Computed values

| Formula | Symmetry | Case | measured | Method | Remark | Result |
|---|---|---|---|---|---|---|
| TaAs | I41md, tetragonal | substitutional Be on the As site (Be(As)), 1 in 18 | - | DFT (r2SCAN) | - | lattice constant a 3.439 angstrom; cell parameter along the c axis 11.64 angstrom; doped-site bond distance d_avg, averaged over the 6 nearest neighbours 2.567 angstrom; relative change in volume per atom -0.837 % |
| Fe2CoAl | F-43m | (110) surface, 8.0 Å film | - | optB88-vdW | - | density of states within about 0.2 eV of the Fermi energy 0.896 states/eV per atom; spin polarization near EF -45.36 %; max. atomic spin moment ms 2.596 μB |
| Ba3Mn2WO9 | P-3m1, trigonal | substitutional Mg on the Mn site (Mg(Mn)), 1 in 4 | - | r²SCAN0 | - | computed largest spacing between adjacent energy levels near the Fermi level 1.336 eV; computed highest occupied to lowest unoccupied eigenvalue gap 1.336 eV; total magnetization of the cell 11 μB; max. atomic spin moment ms 4.041 μB |
| ZrPt4S5Se5 | Cm, monoclinic | - | - | HISS+SOC | - | computed minimum direct band gap 1.668 eV |
| Sc5AgSe6S2 | R3m | - | - | DFT-PBEsol | - | volume 23.7 Å³ per atom |
| Cs4HF3 | Pm-3m, cubic | substitutional Cl on the F site (Cl(F)), 1 in 12 | - | SevenNet-l3i5 (machine-learned potential) | - | substitution energy E_sub 1.55 eV |
| Ca5MgS6 | C2/m, monoclinic | (0 1 0) facet, 11.8 Å film | - | DFT (LDA) | - | computed minimum direct band gap 2.293 eV |
| C14 Be2W | P63/mmc | - | - | LAK | - | density of states within about 0.4 eV of the Fermi energy 0.204 states/eV per atom |
| Y3PtAuAgIn3 | P3, trigonal | - | - | r²SCAN+SOC | - | density of states within about 0.4 eV of the Fermi energy 0.391 states/eV per atom |
| InGa3Al2N6 | C2, monoclinic | (1 0 0) facet, 14.4 Å film | - | DFT (r2SCAN) | - | ionization potential (IP) 5.91 eV |
| HfZrSi4C6 | Cm, monoclinic | - | - | hybrid DFT (HSE06) | - | avg. distance from Zr to its 4 NNs 2.176 angstrom; avg. distance from Hf to its 4 NNs 2.158 angstrom |
| inverse Heusler Fe2CoGe | - | (1 1 0) facet, 8.0 Å film | - | hybrid DFT (HSE06) | - | computed electronic band gap 0.00 eV |
| Li6UO6 | R-3m, rhombohedral | (10-11) facet, 5.2 Å film | - | HSEsol | - | computed minimum direct band gap 4.151 eV |
| Ta4BiS7 | R-3m, rhombohedral | far pair | - | TM | doubtful: it includes the strain energy of another functional's geometry | E_int of the pair (< 0 for attraction) -0.061 eV |
| Cu5Ge | R32, rhombohedral | neutral N interstitial defect (N(i)), 24-atom cell, Cu-rich | - | DFT-PBEsol | doubtful: two programs disagree under PBEsol | formation energy 2.08 eV |
| HoVO4 | I41/amd, tetragonal | (1 0 0) facet, 3.6 Å film | - | hybrid DFT (HSE06) | - | magnetic moment per atom 0.67 μB per atom |
| In4AlAs3Sb2 | Cm, monoclinic | - | - | DFT-PBEsol | - | lowest optical-branch frequency at the BZ center (negative for an imaginary mode) 34.08 cm⁻¹ |
| Nb2PtAl3 | P63/mmc, hexagonal | (10-10) facet, 13.5 Å film | - | PET-MAD-S 1.6 (machine-learned potential) | - | specific surface energy 2.12 J/m² |
| W | Pm-3n, cubic | - | volume 16.42 Å³/atom (diffraction) | EAM (force field) | - | volume 16.6 Å³ per atom |
| Rb2NaP | P63/mmc, hexagonal | neutral vacant Na site (Va(Na)), 32-atom cell | - | DFT (r2SCAN) | - | total magnetization of the cell 1 μB; max. atomic spin moment ms 0.258 μB |
| Be2Y2SiO7 | P-421m, tetragonal | (1 0 0) facet, 3.6 Å film | - | hybrid DFT (HSE06) | - | average distance from each atom to its closest neighbor 1.649 angstrom; film thickness (nucleus to nucleus) 2.327 angstrom; closest atom–atom distance 1.513 angstrom |
| Ru2Ni3Al2Si3 | Amm2, orthorhombic | - | - | DFT-PBEsol | - | volume 11.8 Å³ per atom |
| Hf4P3O | Cmmm, orthorhombic | - | - | DFT-PBEsol | - | volume 16.0 Å³ per atom |
| ordered BaSe0.5Te0.5 | R-3m, rhombohedral | substitutional Sb on the Te site (Sb(Te)), 1 in 7 | - | PBEsol+D3 | - | total magnetization of the cell 1 μB; max. atomic spin moment ms 0.561 μB |